DFT results

Calculations on Au6In2Ge in C2/m with DFT-PBEsol yield a density of states within about 0.2 eV of the Fermi level of 0.326 states/eV per atom.
Calculations on anti-ReO3 Cu₃N with B3LYP yield a volume of 14 Å³/atom. As measured, Cu3N (Pm-3m) has a volume of 13.87 Å³/atom (diffraction).
With PET-OMat-S (machine-learned potential), we obtain for orthorhombic TiRhPtCu in Pmmm (remark: without LO-TO splitting) a highest zone-center phonon frequency of 222 cm-1.
Calculations on trigonal TiVMn₄ in P3̄m1 with HSE03 yield a volume of 12 Å³/atom.
With DFT-PBEsol, we obtain for β-CrPO₄ in Cmcm (ferromagnetic) a net magnetic moment of 0.5 μB/atom.
With DFT-PBEsol, we obtain for Mn3P in I-4 a density of states within about 0.4 eV of the Fermi level of 1.166 states/eV per atom, a spin polarisation near the Fermi level of -1.55 % and a largest spin moment on one atom of 0.791 μB.
With DFT-HSE06, we obtain for Na2BaSrB2O6 in Cm (+1% biaxial strain in the (100) plane) a longest distance from Ba to its first shell of neighbours of 3.449 Å and a strain normal to the (100) plane of -0.655 %.
Calculations on La2CoPtGa4Al8 in I4/mmm with DFT-PBEsol yield a volume of 18 Å³/atom.
Calculations on Be4RuGe in F-43m with MACE-MPA-0 (machine-learned potential) yield a longitudinal speed of sound in a polycrystal of 8.574 km/s, a transverse speed of sound in a polycrystal of 4.265 km/s and an elastic Debye temperature of 672.5 K.
Calculations on β-cristobalite SiO₂ in I4̄2d (+2.4% (100) biaxial strain, out-of-plane dimension fixed) with DFT-HSE06 yield a mean electron effective mass of 0.57 m_e. In experiments on SiO2 (amorphous), the electron mass is 0.5 m_e (film, tunnelling effective mass, thermally grown thin oxide, Fowler-Nordheim tunnelling).
With PET-OMat-S (machine-learned potential), we obtain for triclinic ordered Zr₀.₅Ti₁.₅B in P1̄ a transverse speed of sound in a polycrystal of 3.925 km/s and an elastic Debye temperature of 538.3 K.
With PET-OMat-S (machine-learned potential), we obtain for Co5PtNi2 in I4/mmm a formation energy of 0.0 eV/atom.
Calculations on triclinic SrSbS₄ in P1̄ with DFT-PBEsol yield a hole mass (harmonic mean over directions) of 0.953 m_e.
Calculations on orthorhombic TaCu₆Al₅ in Cmmm (+0.8% biaxial strain parallel to (001)) with DFT-r2SCAN yield a lattice constant a of 4.105 Å, a lattice constant b of 12.62 Å, a lattice constant c of 6.216 Å, a density of 7.191 g/cm³, a mean distance to the nearest neighbour of 2.521 Å and a shortest distance from Ta to its first shell of neighbours of 2.665 Å.
Calculations on trigonal SrTiV₂O₈ in P3̄m1 with PET-MAD-S 1.6+D3(BJ) (machine-learned potential) yield a lowest optical phonon at the zone centre (negative if imaginary) of -32.01 cm⁻¹.
Calculations on wurtzite SnC in P63mc with DFT-PBEsol yield an energy relative to the R3m structure of -2.03 meV/atom.
With PET-MAD-S 1.6+D3(BJ) (machine-learned potential), we obtain for Na2MgSnS4 in I-42m a formation energy of -1.2 eV/atom.
Calculations on VCr7 in P4/mmm with vdW-DF-cx (remark: doubtful: it includes the strain energy of another functional's geometry) yield a formation energy of 0.0 eV/atom.
Calculations on tetragonal ordered Si₀.₅Sn₀.₅ in I4̄ (+1.6% (001) biaxial strain, out-of-plane dimension fixed) with GLLB-SC yield a mean electron effective mass of 0.14 m_e.
Calculations on rhombohedral CdTiCl₆ in R3̄ with DFT-PBEsol yield a transverse speed of sound in a polycrystal of 2.205 km/s and an elastic Debye temperature of 256.4 K.
With WC, we obtain for monoclinic CdBH₅ in C2/c (-0.5% biaxial strain parallel to (001)) a computed band gap of 2.2 eV.
With MACE-MPA-0 (machine-learned potential), we obtain for monoclinic Mg₄ZnCdSe₆ in C2 a bulk modulus of 62 GPa.
Calculations on rhombohedral CdHg₃BeTe₅ in R3m with MACE-MPA-0+D3(BJ) (machine-learned potential) yield a bulk modulus of 43 GPa.
With optB88-vdW, we obtain for CaLaPd2As2 in P-3m1 a density of states within about 0.2 eV of the Fermi level of 0.399 states/eV per atom.